L12 InLa3 was studied in PET-OMat-S (machine-learned potential), where its volume equals 33 Å³/atom. Experimentally, InLa3 (Pm-3m) has a volume of 32.88 Å³/atom (diffraction).

anatase TiO2 (I41/amd) (started as anatase) was studied in MACE-MPA-0 (machine-learned potential), where its volume equals 12 Å³/atom. In the lab, it shows a volume of 11.36 Å³/atom (diffraction).

CrZnSi (C2, No. 5) was studied in DFT-PBEsol, where its volume equals 13 Å³/atom.

Within DFT-PBEsol, Mg2HgSeTe2 (P3m1, No. 156) is found to have a volume of 31 Å³/atom.

Ni3Pd3FeMn (Amm2, No. 38) (+0.75% [010] uniaxial strain) was studied in MACE-MPA-0 (machine-learned potential), where its volume equals 13 Å³/atom.

GaIn7Al4N12 (P3m1, No. 156) was studied in DFT-PBEsol, where its volume equals 13 Å³/atom.

Hf2Ti3C2N3 (R3m, No. 160) ((0001)-plane biaxial strain: -1.2%) was studied in PET-OMat-S (machine-learned potential), where its volume equals 11 Å³/atom.

Within DFT-PBEsol, L12 FePd3 (Pm-3m, No. 221) is found to have a volume of 14 Å³/atom.

GaMnGe (P4/nmm, No. 129) ((100)-plane biaxial strain: -1%) was studied in DFT-PBE, where its volume equals 15 Å³/atom.

TiZn2GeO6 (R3, No. 146) was studied in DFT-PBE, where its volume equals 10 Å³/atom.

Mo (P6/mmm) was studied in DFT-PBEsol, where its volume equals 16 Å³/atom. When Mo (Im-3m) is measured, the volume is 15.59 Å³/atom (diffraction).

V2WNbS8 (Imm2, No. 44) was studied in DFT-PBEsol, where its volume equals 18 Å³/atom.

Within SCAN, NiCoIrSi6 (I4mm, No. 107) is found to have a volume of 13 Å³/atom.

body-centered cubic Na (at a pressure of 4 GPa) was studied in r2SCAN+D3(BJ), where its volume equals 27 Å³/atom. In the lab, Na (Im-3m) at ambient pressure shows a volume of 37.71 Å³/atom (5 K, diffraction).

VNb5Ta2N8 (P3m1, No. 156) (at a pressure of 3 GPa) was studied in DFT-r2SCAN, where its volume equals 13 Å³/atom.

Cu (Fm-3m) was studied in PW91, where its volume equals 12 Å³/atom. Experimentally, it has a volume of 11.81 Å³/atom (diffraction).

Within DFT-PBEsol, Mn2SmSi2 (I4/mmm, No. 139) ((001)-plane biaxial strain: -3%) is found to have a volume of 15 Å³/atom.

cubic perovskite CsGeCl3 was studied in CHGNet 0.3.0 (machine-learned potential), where its volume equals 31 Å³/atom.

Within BLYP, RuZrC (P-62m, No. 189) ((11-20)-plane biaxial strain: -1.2%) is found to have a volume of 13 Å³/atom.

defect chalcopyrite CdGa2Se4 (I-4) (-1% biaxial strain in the (110) plane) was studied in DFT-PBEsol, where its volume equals 25 Å³/atom. Experiment gives unstrained CdGa2Se4 (I-4) a volume of 25.28 Å³/atom (diffraction).

Within DFT-PBE, PtPd3Ge2Si2 (Pm, No. 6) (-0.5% [100] uniaxial strain) is found to have a volume of 16 Å³/atom.

In3PAs2 (I-4m2, No. 119) was studied in GFN1-xTB (tight binding), where its volume equals 28 Å³/atom.

Within PET-OMat-S (machine-learned potential), HfTiSr2O6 (P4/mmm, No. 123) is found to have a volume of 13 Å³/atom.

KZn2 (Fd-3m) was studied in DFT-PBEsol, where its volume equals 22 Å³/atom.

Within PBE+U, Mg2VO4 (I41/amd) is found to have a volume of 11 Å³/atom.

Within DFT (LDA), BiNaO3 (C2/m, No. 12) is found to have a volume of 15 Å³/atom. In experiments on BiNaO3 (R-3), the volume is 14.30 Å³/atom (diffraction).

Within PET-MAD-S 1.6 (machine-learned potential), Ga4Al2P5Sb (Pm) is found to have a volume of 22 Å³/atom.

MnGe3S2Se2 (Imm2) (+1.5% biaxial strain in the (001) plane) was studied in MACE-MPA-0 (machine-learned potential), where its volume equals 21 Å³/atom.

MnGe (P213) (-1.5% biaxial strain in the (001) plane) was studied in DFT-PBEsol, where its volume equals 13 Å³/atom.

Co3Ta (R-3m, No. 166) ((0001)-plane biaxial strain: +1.2%) was studied in EAM (force field), where its volume equals 12 Å³/atom. Experimentally, unstrained Co3Ta (R-3m) has a volume of 12.21 Å³/atom (diffraction).

Within PBE+U, TiSnBa2O6 (P4mm, No. 99) is found to have a volume of 14 Å³/atom.

ZnSiPSb (R3m, No. 160) was studied in PET-MAD-S 1.6 (machine-learned potential), where its volume equals 23 Å³/atom.